DFT results

Calculations on Mn4FeNi5 in C2/m with GGA-PBEsol yield a computed energy band gap of 0.0 eV.
Calculations on Ni₂CoMo₂Si₄ in No. 44 with HSE yield a computed energy band gap of 0.0 eV.
With GGA-PBEsol, we obtain for a (100)-oriented surface of Rh₈Ru in No. 139 (film 4.0 angstroms in thickness) a computed energy band gap of 0.0 eV.
Calculations on FeTi₃N in No. 63 with r²SCAN yield a computed energy band gap of 0.0 eV.
Calculations on a (100)-oriented surface of Co₂Fe₈Si in No. 12 (film 13.7 angstroms in thickness) with HSEsol yield a computed energy band gap of 0.0 eV.
With LDA, we obtain for a sheet of HfSn2S2Se4 in C2/m (1 layer) a computed energy band gap of 0.2 eV.
With mBEEF, we obtain for a (001)-oriented surface of AuO in No. 15 (film 10.2 angstroms in thickness) a computed energy band gap of 0.0 eV.
Calculations on a (001)-oriented surface of Zn₂AuCa in No. 63 (film 10.2 angstroms in thickness) with LDA yield a computed energy band gap of 0.0 eV.
Calculations on a sheet of SbP in P-1 (1 layer) with HSE06+D3(BJ) yield a computed energy band gap of 0.0 eV.
Calculations on a (100)-oriented surface of SnMg₂SiP₄ in No. 82 (film 8.7 angstroms in thickness) with GGA-PBEsol yield a computed energy band gap of 1.0 eV.
Calculations on Hg₂Cd₃Zn₅Se₂Te₈ in No. 6 with HSE yield a computed energy band gap of 0.9 eV.
With GGA-PBEsol, we obtain for ZrCaAs₂O₈ in No. 12 a computed energy band gap of 2.9 eV.
With HSE, we obtain for a (110)-oriented surface of InAg₄Sc₅ in No. 123 (film 9.6 angstroms in thickness) a computed energy band gap of 0.0 eV.
With HSE, we obtain for ZnLi₂GeS₄ in No. 42 a computed energy band gap of 3.4 eV. In the lab, ZnLi2GeS4 (β, monoclinic, Pc) shows a band gap of 3.49 eV.
Calculations on cobalt monogermanide in No. 166 with HSE yield a computed energy band gap of 0.0 eV. Experiment gives CoGe (P213) a band gap of 0 eV (metallic, no gap).
Calculations on a (001)-oriented surface of gallium vanadate in No. 12 (film 6.2 angstroms in thickness) with r2SCAN+D3(BJ)-ATM yield a computed energy band gap of 2.6 eV.
Calculations on a (11-20)-oriented surface of Mg₂SrF₆ in No. 162 (film 10.5 angstroms in thickness) with HSE12 yield a computed energy band gap of 8.8 eV.
Calculations on Ba3In2Bi4 in C2/m with optPBE-vdW yield a computed energy band gap of 0.0 eV.
With LDA, we obtain for a film with its surfaces parallel to the (10-11) planes of In₂Ti₃ (~8 Å slab cut parallel to the {411} planes of the cubic parent structure) a computed energy band gap of 0.0 eV.
Calculations on a film with its surfaces parallel to the (10-10) planes of AgHf₆Sb₂ (with a thickness of about 13 Å, orientation given in the ordered crystal's own axes) with HSE yield a computed energy band gap of 0.0 eV.
Calculations on a (11-20)-oriented surface of ZrHf₂N₂ in No. 160 (film 9.6 angstroms in thickness) with HSE yield a computed energy band gap of 0.0 eV.
Calculations on CoMg₃F₈ in No. 12 with r2SCAN+rVV10 yield a computed energy band gap of 1.9 eV.
With GGA-PBEsol, we obtain for tetragonal TlS in I4/mcm a computed energy band gap of 0.2 eV. Measurements on it find a band gap of 0.9 eV.
With rVV10, we obtain for Y₂O₂BrI in No. 99 a computed energy band gap of 3.2 eV.
Calculations on HgCdMg₂Se₄ in No. 8 with sX-LDA yield a computed energy band gap of 1.6 eV.
With LDA, we obtain for a (100)-oriented surface of In₂IrO₆ in No. 58 (film 10.0 angstroms in thickness) a computed energy band gap of 0.0 eV.
With PBEsol+DMFT, we obtain for a (11-20)-oriented surface of Al₄NiCo₂ in No. 160 (film 4.1 angstroms in thickness) a computed energy band gap of 0.0 eV.
With HSE, we obtain for a (001)-oriented surface of NiYGe₂ in No. 63 (film 4.1 angstroms in thickness) a computed energy band gap of 0.0 eV.
Calculations on PtCoNi2Ge4 in Pm with LDA yield a computed energy band gap of 0.0 eV.
With HSE, we obtain for a (001)-oriented surface of WV in No. 129 (film 12.2 angstroms in thickness) a computed energy band gap of 0.0 eV.
With HSE, we obtain for In₃CuAg₃ in No. 194 a computed energy band gap of 0.0 eV.
With r²SCAN, we obtain for BaAu2BiSb in P4/nmm a computed energy band gap of 0.0 eV.